Computed values

NbS2, atomically thin sheet; WC (remark: without LO-TO splitting); highest Γ-point phonon frequency 384 cm-1
InAl3N4 [P3m1]; DFT (PBEsol) (remark: without LO-TO splitting); highest Γ-point phonon frequency 807 cm-1
rock-salt SnAs; DFT-LDA (remark: without LO-TO splitting); highest Γ-point phonon frequency 97 cm-1
TlNaPb2I6 [P4/mmm]; PET-MAD-S 1.6 (machine-learned potential) (remark: without LO-TO splitting); highest Γ-point phonon frequency 128 cm-1
Fe7Mn [P-6m2]; MACE-MPA-0 (machine-learned potential) (remark: without LO-TO splitting); highest Γ-point phonon frequency 229 cm-1
ThOs2Si2 [I4/mmm], -1.5% uniaxial strain along [001]; SevenNet-0 (machine-learned potential) (remark: without LO-TO splitting); highest Γ-point phonon frequency 352 cm-1
InPb2VO6 [Amm2]; PET-MAD-S 1.6 (machine-learned potential) (remark: without LO-TO splitting); highest Γ-point phonon frequency 841 cm-1
BeZnSeTe [P3m1]; MACE-MPA-0 (machine-learned potential) (remark: without LO-TO splitting); highest Γ-point phonon frequency 447 cm-1
cubic ZrO2 [Fm-3m]; DFT (r2SCAN) (remark: without LO-TO splitting); highest Γ-point phonon frequency 574 cm-1 [experiment: ZrO2 (monoclinic, P21/c): highest zone-centre phonon = 757 cm⁻¹ (highest Raman-active mode, Raman spectroscopy)]
Cs2PtCl4 [P4/mmm]; DFT (PBE) (remark: without LO-TO splitting); highest Γ-point phonon frequency 311 cm-1
WS2, atomically thin sheet, +1% uniaxial strain along a shortest lattice vector, other dimensions held; DFT (PBE) (remark: without LO-TO splitting); highest Γ-point phonon frequency 419 cm-1
ZrGeO4 [Cmmm]; DFT (PBEsol) (remark: without LO-TO splitting); highest Γ-point phonon frequency 781 cm-1 [experiment: ZrGeO4 (I41/a): highest zone-centre phonon = 802 cm⁻¹ (powder, Raman spectroscopy)]